Within HSE, Pb2Rh [I4/mcm] is found to have a calculated band gap of 0.00 eV. In experiments on it, the band gap is 0 eV (C16, a metal, no gap). Within HSE, wurtzite BeS [P63mc] (at 4 GPa) is found to have a calculated direct band gap of 6.289 eV. InAlGa2P4 [Pmm2] was studied in r²SCAN, where its mean high-frequency relative permittivity equals 8.936 and its n∞ (orientational average) equals 2.989. Ga4AlPAs4 [R3m] (-1.5% biaxial strain in the (0001) plane) was studied in GGA-PBEsol, where its calculated band gap equals 0.81 eV. Within HSE, AlPd2Mg2 [Immm] (remark: doubtful: it includes the strain energy of another functional's geometry) is found to have an enthalpy of formation of -0.77 eV/atom. La2NiGa [P4/mmm] was studied in LDA, where its near-Fermi-level density of states (DOS, window half-width ≈ 0.2 eV) equals 0.781 states/eV per atom and its mean Fermi velocity ⟨vF⟩ equals 3.647 10⁵ m/s. Within GGA-PBEsol, SnZnCu2S2Se2 [C2] is found to have a lowest q = 0 optical phonon frequency ν_opt (minus sign if imaginary) of 62.88 cm^-1. Within r²SCAN, Mg2Cs2PAs [P4mm] is found to have a calculated band gap of 1.61 eV. Within r²SCAN, Mg2PbH6 [P4/mmm] is found to have an enthalpy of formation of 0.04 eV/atom. Al5Ru [P2/m] was studied in MS-PBEl, where its near-Fermi-level density of states (DOS, window half-width ≈ 0.2 eV) equals 0.388 states/eV per atom. Zn4CdSe5 [I-4m2] (constrained to the MgZn4Se5 lattice) was studied in r²SCAN (remark: without LO-TO splitting), where its ω_max(Γ) equals 240 cm^-1. ScNiCoIn [F-43m] (on the lattice of ScIrCoIn) was studied in r²SCAN (remark: without LO-TO splitting), where its ω_max(Γ) equals 243 cm^-1. MgCaSe2 [Cmcm] was studied in HSE, where its enthalpy of formation equals -1.73 eV/atom. Within HSE, SnLaP2 [P4/mmm] (remark: doubtful: it includes the strain energy of another functional's geometry) is found to have a ΔE_mix vs. Fm-3m SnP and Fm-3m LaP of 164.6 meV per atom. Within HSE, SnPbAg2Cl6 [R3] is found to have a ΘD (elastic) of 91.52 K. VClBr3 [Pmn21] was studied in r²SCAN+rVV10, where its enthalpy of formation equals -1.24 eV/atom. Within SCAN, CaNiCu2 [R3m] is found to have a near-Fermi-level density of states (DOS, window half-width ≈ 0.2 eV) of 0.432 states/eV per atom and a mean Fermi velocity ⟨vF⟩ of 5.822 10⁵ m/s. Within r²SCAN, SnIn2Rh2 [P-3m1] (biaxially strained by -3% in the (0001) plane) is found to have a unit-cell edge length a of 4.325 Å, a c-axis length of 5.734 Å, a calculated density of 9.905 g/cm3, a mean nearest-neighbour distance of 2.696 Å, a minimum distance from Rh to its nearest neighbors of 2.638 Å and a longest Rh bond length in the first coordination shell of 3.021 Å. NiV4 [C2/m] (constrained to the V4Rh lattice) was studied in r²SCAN (remark: without LO-TO splitting), where its ω_max(Γ) equals 262 cm^-1. Within GGA-PBEsol, ZrPbO3 [R3c] (remark: doubtful) is found to have a V/N of 14.2 Å³/atom. Experimentally, ZrPbO3 (Pbam) has a volume of 14.27 Å³/atom (100 K, diffraction). Sn2TiWS8 [C2/m] was studied in PET-MAD-S 1.6 (machine-learned potential), where its enthalpy of formation equals -0.78 eV/atom. WCrCl2F4 [C2/m] was studied in HSE, where its magnetic moment per atom equals 0.25 Bohr magnetons per atom. Within LDA, SnKH [Ama2] (biaxially strained by -1% in the (001) plane) (remark: without LO-TO splitting) is found to have an ω_max(Γ) of 1487 cm^-1. SnTaTi2 [P4/mmm] was studied in HSE, where its enthalpy of formation equals -0.29 eV/atom.